| Crystal | Symmetry | Case | Theory | Remark | Atomic volume [Å3/atom] | observed |
|---|---|---|---|---|---|---|
| CdSnF6 | R-3 | - | PET-OMAD-S (machine-learned potential) | - | 16 | volume = 15.06 Å³/atom (diffraction) |
| L12 ScAl3 | - | - | r2SCAN | - | 17 | - |
| zinc-blende BeS | F-43m | +3% uniaxial strain along [111] | PBEsol | - | 14 | - |
| HfZrCSi | P4/mmm | - | AM05 | - | 16 | - |
| fcc La | - | - | PET-OMAD-S (machine-learned potential) | - | 34 | volume = 37.03 Å³/atom (diffraction) |
| rock salt LaTe | - | - | PBEsol | - | 33 | volume = 32.91 Å³/atom (diffraction) |
| ordered AlP0.5As0.5 | R-3m | - | PBEsol | - | 17 | - |
| ordered Sn0.625Si0.375 | P-43m | - | PET-OMAD-S (machine-learned potential) | - | 29 | - |
| ordered Mg0.5Hg0.5Se | P3m1 | - | PBEsol | - | 28 | - |
| rock salt TiC | - | - | PET-OMAD-S (machine-learned potential) | - | 10 | volume = 10.13 Å³/atom (diffraction) |
| LaZn5 | P6/mmm | - | r2SCAN | - | 18 | volume = 18.36 Å³/atom (296 K, diffraction) |
| Mo3Cu | Pm-3m | - | PBEsol | - | 14 | - |
| Ti2CAl MAX phase | - | - | PET-MAD-S 1.6 (machine-learned potential) | - | 14 | - |
| Ta2MoB6 | R-3m | - | PBE | - | 9 | - |
| AlBAs2 | P-4m2 | uniaxially strained by -0.5% along [100] | PBEsol | - | 18 | - |
| AlBN2 | P-4m2 | biaxially strained by -2% in the (110) plane | PET-OMAD-S (machine-learned potential) | - | 8 | - |
| Zn3STe2 | I-4m2 | - | PET-MAD-S 1.6+D3(BJ) (machine-learned potential) | - | 25 | - |
| Ag | Fm-3m | +1.5% biaxial strain in the (001) plane | revPBE | doubtful: the k-mesh, or the interpolation on it, may be too coarse | 18 | unstrained Ag (Fm-3m): volume = 17.06 Å³/atom (diffraction) |
| TiB | Pnma | - | SevenNet-0 (machine-learned potential) | - | 11 | volume = 10.67 Å³/atom (diffraction) |
| rock salt LiI | - | at 0.5 gigapascals | PBEsol | - | 25 | LiI (Fm-3m) at ambient pressure: volume = 27.00 Å³/atom (diffraction) |
| RbO3I | R3m | - | optB88-vdW | - | 18 | RbO3I (Pm-3m): volume = 18.47 Å³/atom (diffraction) |
| CuAu-ordered GaAlAs2 | P-4m2 | -3.6% uniaxial strain along [001] | GFN1-xTB (tight binding) | - | 23 | - |
| rock salt ZnO | Fm-3m | - | RPBE | - | 11 | ZnO (P63mc): volume = 11.90 Å³/atom (293 K, diffraction) |
| hcp Mg | P63/mmc | at 1 GPa | MEAM (force field) | - | 23 | Mg (P63/mmc) at ambient pressure: volume = 23.24 Å³/atom (diffraction) |